DFT results

## Ca3Al2Si3O12 garnet
vdW-DF3-opt2 results
lattice constant a: 11.868 Å
experiment: a = 11.85 Å (grossularite)

## In2BP3O12 (P6_3/m)
r2SCAN+D3 results
lattice constant a: 8.166 Å
lattice constant c: 7.771 Å
experiment: a = 8.17, c = 7.737 Å (293 K, diffraction)

## Ca4GdO(BO3)3 (Cm)
LDA results
lattice constant a: 7.950 Å
lattice constant b: 15.735 Å
lattice constant c: 3.488 Å
cell angle β: 101.18 degrees
experiment: a = 8.105, b = 16.032, c = 3.56 Å (295 K, powder XRD, on the paper's own axes)

## Ba2V2Te2O11 (P2_1/m)
HSE06+D3 results
lattice constant a: 7.418 Å
lattice constant b: 7.604 Å
lattice constant c: 9.500 Å
cell angle β: 93.88 degrees

## HfAg (P4/nmm)
PBE0 results
lattice constant a: 3.441 Å
lattice constant c: 6.626 Å

## cubic perovskite KNbO3
LAK results
lattice constant a: 4.019 Å
experiment: a = 4.021 Å (cubic perovskite)

## ytterbium iron oxide YbFe2O4 (R-3m)
B3LYP results
lattice constant a: 3.479 Å
lattice constant c: 25.070 Å
experiment: a = 3.455, c = 25.054 Å (X-ray diffraction)

## orthorhombic EuF3
PBE+D3 results
lattice constant a: 6.660 Å
lattice constant b: 7.066 Å
lattice constant c: 4.410 Å
experiment: a = 6.623, b = 7.018, c = 4.396 Å (293 K, X-ray diffraction, on the paper's own axes)

## Pd-In compound PdIn (Pm-3m)
rVV10 results
lattice constant a: 3.333 Å
experiment: a = 3.22 Å (CsCl type)

## CrB-type NbB
revPBE results
lattice constant a: 3.315 Å
lattice constant b: 8.787 Å
lattice constant c: 3.182 Å
experiment: a = 3.296, b = 8.722, c = 3.165 Å (polycrystal, 295 K, powder X-ray diffraction, on the paper's own axes)

## PbHfO3 (Pbam)
revPBE results
lattice constant a: 5.980 Å
lattice constant b: 11.885 Å
lattice constant c: 8.317 Å
experiment: a = 5.84, b = 11.706, c = 8.175 Å (powder neutron diffraction, on the paper's own axes)

## monoclinic Ga2Se3
vdW-DF-cx results
lattice constant a: 6.670 Å
lattice constant b: 11.661 Å
lattice constant c: 6.657 Å
cell angle β: 108.75 degrees
experiment: a = 6.661, b = 11.652, c = 6.649 Å (X-ray powder diffraction, on the paper's own axes)

## AlB2-type CrB2
AM05 results
lattice constant a: 2.982 Å
lattice constant c: 2.860 Å
experiment: a = 2.969 Å (hexagonal)

## pyrite-type RhSe2
r2SCAN+D4 results
lattice constant a: 6.026 Å
experiment: a = 5.964 Å (C2)

## rhombohedral Sb2Te3 (R-3m)
MS2 results
lattice constant a: 4.265 Å
lattice constant c: 31.461 Å
experiment: a = 4.25, c = 30.3 Å (tetradymite, 298 K)

## Li2WO4-I
PBE0 results
lattice constant a: 14.401 Å
lattice constant c: 9.592 Å
experiment: a = 14.376, c = 9.616 Å (powder X-ray diffraction)